r2SCAN gives a neutral N monovacancy (VN) in CaNbN2 (R-3m, No. 166) a ΔM_tot per vacancy of 0.00 μ_B. r2SCAN+rVV10 predicts that a (111) slab of MgSc2Se4 spinel has a surface energy per unit area of 0.83 J/m². r2SCAN gives Sr4Zn3Al (Pmm2, No. 25) a magnetic moment of 0.09 μ_B/atom. r2SCAN gives a (310) slab of tetragonal PrVO4 (I41/amd, No. 141) a surface energy per unit area of 0.74 J/m². r2SCAN+U gives SrV6O11 (Ama2, No. 40) a formation enthalpy of -2.64 eV atom⁻¹. HSE06+D3 gives AgCdGaTe3 (I-42d, No. 122) a magnetic moment of 0.00 μ_B/atom. r2SCAN predicts that orthorhombic Cd2SnO4 has a G of 53 GPa and an E of 142 GPa. HSE06 gives sulvanite Cu3NbSe4 (P-43m, No. 215) a calculated VBM–CBM gap of 2.17 eV. In the lab, it shows a band gap of 2.13 eV (optical). r2SCAN+rVV10 predicts that ordered Ga0.75Al0.25N (Pm, No. 6) has a mass density of 5.48 g/cc, a ΔE vs. competing phases of 4 meV per atom and an atomization energy per atom of 4.95 eV atom⁻¹. r2SCAN gives the (10-1) surface of Gd2B4O9 (P-1) a surface energy per unit area of 0.82 J/m². r2SCAN gives Pd6Ag5Sb (Pmmm) a mass density of 11.05 g/cc, a ΔE vs. competing phases of 9 meV per atom, an atomization energy per atom of 3.65 eV atom⁻¹ and a DOS(EF) of 0.35 per eV per atom. r2SCAN gives a (21-30) slab of GdMgPd (P-62m, No. 189) a surface energy per unit area of 1.10 J/m².